DFT results

zirconium dioxide (ZrO2), (100) slab, thickness of about 8 Å, with substitution of the outermost O by Se
functional: DFT (PBEsol)
electron affinity: 4.58 eV

AlB2-type yttrium diboride, neutral vacancy on the Y sublattice, 24 atoms/cell
functional: DFT (PBE)
density of states within about 0.4 eV of the Fermi level: 0.305 states/eV per atom

bismuth oxyselenide (Bi2O2Se) (space group I4/mmm, #139), neutral vacancy on the O sublattice, relative to the pure elements, supercell of 25 atoms
functional: MACE-MPA-0+D3(BJ) (machine-learned potential)
formation energy: 3.36 eV

ZnBi2Te4 (space group R-3m, #166), 2D form, 1 layer thick
functional: HSE06 hybrid DFT
ionization energy: 5.27 eV

ScMnAu4 (space group C2/m, #12), (0 1 0) facet, 7.2-Å-thick slab
functional: MACE-MPA-0 (machine-learned potential)
surface energy: 1.23 J/m²

Na3SbO4 (space group P2/c)
functional: r2SCAN meta-GGA
calculated band gap: 2.88 eV

In3Al2As4Sb (space group P1, #1), Ge substituting for In (site 1 of 3), 1 out of 9
functional: r2SCAN meta-GGA
lattice constant a: 4.249 Å
lattice constant b: 6.031 Å
lattice constant c: 11.26 Å
mean distance from the doped site to its 4 nearest neighbours: 2.545 Å
change in volume per atom: -0.303 %

InGaNSb (space group P3m1, #156), (11-20) facet, 5.8-Å-thick slab
functional: DFT (PBEsol)
work function: 4.65 eV

titanium ditelluride (TiTe2) (space group R3m, #160), 2D form, 4 ML
functional: r2SCAN meta-GGA
remark: doubtful
work function: 5.23 eV
measured: TiTe2 (1T-CdI2 type, P-3m1): work function 5.5 eV ((001) face, very-low-energy electron diffraction)

GST124 (GeSb2Te4) (space group R-3m, #166)
functional: rev-vdW-DF2
density of states within about 0.4 eV of the Fermi level: 0.472 states/eV per atom

RuIr (space group P4/mmm, #123)
functional: DFT (PBE)
density of states within about 0.2 eV of the Fermi level: 0.890 states/eV per atom
mean Fermi velocity: 6.943 10⁵ m/s

TaMoSe4 (space group P-6m2)
functional: PBE+D3(BJ)
lattice constant a: 3.353 Å
lattice constant c: 12.65 Å

wurtzite gallium arsenide, (11-20) facet, 10.0-Å-thick slab
functional: PBE+D3
electron affinity: 3.85 eV
measured: GaAs (F-43m): electron affinity 4.06 eV (single crystal, n-type, net donors 1e16 cm-3)

MoAl5 (space group P6322, #182)
functional: DFT (PBEsol)
density of states within about 0.4 eV of the Fermi level: 0.201 states/eV per atom

Pt2GeSi (space group Pmn21), (100) surface, 5.5 Å film
functional: DFT (PBEsol)
surface energy: 1.53 J/m²

calcium carbide (CaC2) (space group I4/mmm, #139), (0 0 1) facet, 15.8-Å-thick slab
functional: HSE06 hybrid DFT
calculated smallest direct gap: 2.907 eV

altaite (lead telluride), (1 1 0) facet, 11.5-Å-thick slab
functional: vdW-DF2
calculated band gap: 0.26 eV
measured: bulk PbTe (rock salt, Fm-3m): band gap 0.19 eV (4 K, earlier experiment)

Cd2Zn2Se3S (space group Fmm2, #42)
functional: PET-OMat-S+D3(BJ) (machine-learned potential)
volume: 24.7 Å³ per atom

dicobalt boride (Co2B) (space group I4/mcm, #140), (1 0 1) facet, 6.4-Å-thick slab
functional: DFT (PBE)
calculated band gap: 0.00 eV
measured: bulk Co2B (I4/mcm): band gap 0 eV (a metal, no gap)

PtPdSi2 (space group Pmc21, #26)
functional: MACE-MPA-0 (machine-learned potential)
remark: without LO-TO splitting
highest zone-center phonon: 348 cm⁻¹

ordered ZnTe0.25Se0.75 (space group P-43m, #215)
functional: DFT (PBE)
volume: 25.0 Å³ per atom

RuCuAl4 (space group P21/m, #11), (1 0 0) facet, 12.4-Å-thick slab
functional: DFT (PBEsol)
mean distance to the nearest neighbour: 2.480 Å
distance between the film's outermost nuclei: 10.71 Å
shortest distance between two atoms: 2.470 Å

Hf2MnCo (space group P4/mmm, #123), (1 1 0) facet, 4.4-Å-thick slab
functional: DFT (PBEsol)
remark: doubtful
density of states within about 0.2 eV of the Fermi level: 1.742 states/eV per atom

PdHg2Al (space group Pm)
functional: DFT (PBEsol)
density of states within about 0.4 eV of the Fermi level: 0.338 states/eV per atom